First-principles data

With r²SCAN, we obtain for a CuAl₃PN₅(151) slab (space group C222₁, No. 20) (remark: may be polar) a surface energy per unit area of 2.60 J/m2.

With r²SCAN, we obtain for V_Pt⁰ in Hf₂PdPtAlSb (space group R3m, No. 160) a ΔM_tot per vacancy of 0.00 Bohr magnetons.

Calculations on ScV₄C₄ (space group I4/m, No. 87) with r²SCAN yield a magnetic moment of 0.00 μ_B/atom.

Calculations on SrNiO₂ (space group P2₁/c, No. 14) (spin-restricted) with r²SCAN yield a D_calc of 5.20 g cm⁻³ and an E_coh per atom of 5.10 eV/atom.

Calculations on Cu2Mo4O13 (space group P-1) with r²SCAN yield an average volume per atom of 14.7 Å³/atom.

With r2SCAN+D4, we obtain for LaAlN₂ (space group I-42d, No. 122) a G-modulus of 61 GPa and a Young's modulus of 161 GPa.

Calculations on MnHfO₃ (space group R3c, No. 161) with HSE06, on the structure from r2SCAN+U, of the electrons alone, at long wavelengths yield a refractive index n of 2.040 and a Δn of 0.036.

Calculations on KAg3GaTa3O12 (space group P21/m) with PBEsol (remark: the magnetic order is undecided) yield a magnetic moment of 0.10 μ_B/atom.

With HSE06, we obtain for Li₂CuPS₄ (space group I-4, No. 82) a computed E_gap of 3.34 eV.

With r²SCAN, we obtain for AgInGeS₄ (space group Pna2₁, No. 33) an average volume per atom of 24.2 Å³/atom.

With r²SCAN, we obtain for Ni₈Zn₃Ga₃Sn₁₀ (space group P2, No. 3) a G-modulus of 46 GPa and a Young's modulus of 120 GPa.

With r2SCAN+U, we obtain for V₃(PO₄)₂ (space group Cmc2₁, No. 36) a computed E_gap of 2.28 eV.

Calculations on In₇SnCAs₇S₃₂ (space group P1, No. 1) with r2SCAN+rVV10 yield an average volume per atom of 24.8 Å³/atom.

Calculations on K₂Mo₂O₇ (space group P-1, No. 2) with r²SCAN yield a D_calc of 3.61 g cm⁻³, an E_hull (compound itself excluded from the hull) of -20 meV atom⁻¹ and an E_coh per atom of 5.24 eV/atom.

Calculations on chalcostibite CuSbS₂ (space group Pnma, No. 62) with r2SCAN+D4 yield a heat of formation of -0.33 eV/atom. Experiment gives CuSbS2 (Pnma) a formation enthalpy of -126.9 kJ/mol (powder, 298 K, EMF with a Cu+ solid electrolyte).

With r²SCAN, we obtain for a neutral Zn vacancy in Cu6Zn7Al4Se16 (space group I-43m) (Zn-rich) an energy of formation of -0.04 eV.